Ta2Te8VW in #156, biaxially strained by +1.6% in the (0001) plane by PBEsol+DMFT → calculated band gap 0.00 eV
Al4IrRh3 in #123 by HISS+SOC → calculated band gap 0.00 eV
Al6Si5 in #167, with the lattice vectors of Al6Ge5 by HSE06 hybrid DFT → calculated band gap 0.97 eV
As7GaIn6 in #146, with the lattice vectors of In6GaP7 by r2SCAN0 → calculated band gap 2.04 eV
lead zinc tungstate (Pb2ZnWO6) in #87 by rSCAN → calculated band gap 2.62 eV
ordered PbHf0.5Zr0.5O3 in #123, with the lattice vectors of Pb2HfTiO6 by DD-r2SCANH → calculated band gap 3.77 eV
Ag2C2O6Pb in #147 by DD-r2SCANH → calculated band gap 5.34 eV
CoSnF6 in I4/m, spins alternating (110) planes by evGW0@r2SCAN (remark: doubtful: the cells may differ in a second way, such as a distortion that only some of them made, so their differences needn't come from the stated change) → calculated band gap 5.05 eV
Hf2TiCrN4 in Cmmm by HSE06 hybrid DFT (remark: doubtful) → calculated band gap 0.00 eV
Ca2Ni6SnC in R-3m, -1.2% biaxial strain in the (0001) plane by DFT (PBEsol) → calculated band gap 0.00 eV
tellurium (Te) in #221 by WC → calculated band gap 0.00 eV [experiment: Te (P3121): band gap = 0.33 eV]
AsBiO5Zn in #2, with the lattice vectors of MnBiAsO5 by HSE06 hybrid DFT → calculated band gap 4.68 eV